{"formula": "rutile TaO₂", "sg": "P4₂/mnm", "xc": "GGA-PBEsol", "D(E) averaged from about 0.2 eV below to about 0.2 eV above E_F [states/eV per atom]": 0.403}
{"formula": "hexagonal-diamond Ge", "case": "+2% uniaxial deformation along [112̄0]", "xc": "GFN1-xTB (tight binding)", "V/N [Å³ per atom]": 24.5, "experiment": "unstrained Ge (Fd-3m): volume = 22.64 Å³/atom (298 K, diffraction)"}
{"formula": "MoGaAs", "sg": "I4mm", "xc": "LDA", "D(E) averaged from about 0.2 eV below to about 0.2 eV above E_F [states/eV per atom]": 0.231, "avg. Fermi velocity v_F [10⁵ m/s]": 3.627}
{"formula": "KF", "sg": "Fm-3m", "case": "+0.8% biaxial strain in the (001) plane", "xc": "PBEsol+D3(BJ)", "V/N [Å³ per atom]": 18.1, "experiment": "unstrained KF (Fm-3m): volume = 19.11 Å³/atom (diffraction)"}
{"formula": "YSc2GaN4", "sg": "I4/mmm", "case": "-3% biaxial strain in the (100) plane, other dimensions held", "xc": "GGA-PBEsol", "strain energy [meV per atom]": 37.29, "average in-plane normal stress (+ tensile, − compressive) [GPa]": -18.20}
{"formula": "CrTaC2", "sg": "R-3m", "case": "spins alternating (0001) planes", "xc": "GGA-PBE", "total magnetic moment per atom [μB/atom]": 0.00}
{"formula": "LiGa2", "sg": "Fm-3m", "xc": "PET-OMAD-S (machine-learned potential)", "ΔH_f [eV per atom]": -0.01}
{"formula": "Sc₂AlRuO₆", "sg": "R3", "xc": "GGA-PBEsol", "remark": "doubtful: it includes the strain energy of another functional's geometry", "ΔH_f [eV per atom]": -2.69}